| crystal | symmetry | system | functional | remark | enthalpy of formation [eV/atom] | experiment |
|---|---|---|---|---|---|---|
| NiCuSn3 | P3m1 | - | DFT (r2SCAN) | doubtful: it includes the strain energy of another functional's geometry | 0.1 | - |
| Pt4Ni2Ge2Si | Amm2 | - | DFT (PBEsol) | - | -0.5 | - |
| PdNi3GeSi3 | Pm | - | DFT (PBEsol) | - | -0.5 | - |
| LuNi3Al2 | P6/mmm | - | DFT (PBE) | - | -0.6 | - |
| NiAuIn2 | P2/m | - | DFT (PBE) | doubtful: it includes the strain energy of another functional's geometry | -0.2 | - |
| MnCo2Ge | Fm-3m | - | LAK | doubtful: it includes the strain energy of another functional's geometry | -0.2 | formation enthalpy -126.4 kJ/mol (powder, 298 K, high-temperature direct synthesis calorimetry) |
| FePtPd | Imm2 | - | PBE+rVV10L | doubtful: it includes the strain energy of another functional's geometry | -0.2 | - |
| Ni4SeTe3 | P-6m2 | - | MACE-MPA-0 (machine-learned potential) | - | -0.2 | - |
| MgCdZnO3 | Cm | - | SevenNet-l3i5 (machine-learned potential) | - | -1.7 | - |
| Bi2Sb2S3Te3 | R3m | - | SevenNet-0+D3(BJ) (machine-learned potential) | - | -0.3 | - |
| Si3C2Ge | I-4m2 | - | DFT (LDA) | - | 0.2 | - |
| Fe5Co2 | C2/m | - | MACE-MPA-0 (machine-learned potential) | - | 0.0 | - |
| Sr2CrGeO6 | Fm-3m | - | DFT (PBEsol) | - | -2.4 | - |
| half-Heusler LiInGe | - | - | PET-OMAD-S (machine-learned potential) | - | -0.3 | - |
| Ba2ScNbO6 | P4/mmm | - | DFT (PBEsol) | - | -3.2 | - |
| Ga3Al5As8 | P3m1 | P3m1 order with 38% unlike pairs | DFT (r2SCAN) | - | -0.6 | - |
| gallium(II) sulfide | Fm-3m | - | PET-MAD-S 1.6 (machine-learned potential) | doubtful: it includes the strain energy of another functional's geometry | -0.5 | GaS (P63/mmc): formation enthalpy -194.1 kJ/mol (298 K) |
| Li8MnO6 | R-3 | - | PBE+U | - | -2.1 | - |
| GeBiSbSe4 | I-4m2 | - | DFT (r2SCAN) | - | -0.2 | - |
| CsCuI3 | P6_3/mmc | - | r2SCAN+rVV10 | doubtful: it includes the strain energy of another functional's geometry | -1.0 | - |
| CuSe3 | P4/mmm | - | PET-OMAD-S (machine-learned potential) | - | 0.1 | - |
| Si2GeSn | P-4m2 | - | vdW-DF-cx | - | 0.1 | - |
| InGaAlSb3 | P1 | P1 order with 56% unlike pairs | PET-OMAD-S (machine-learned potential) | - | -0.1 | - |
| Ba2BiTaO6 | Amm2 | started as Amm2 | DFT (PBEsol) | - | -2.5 | - |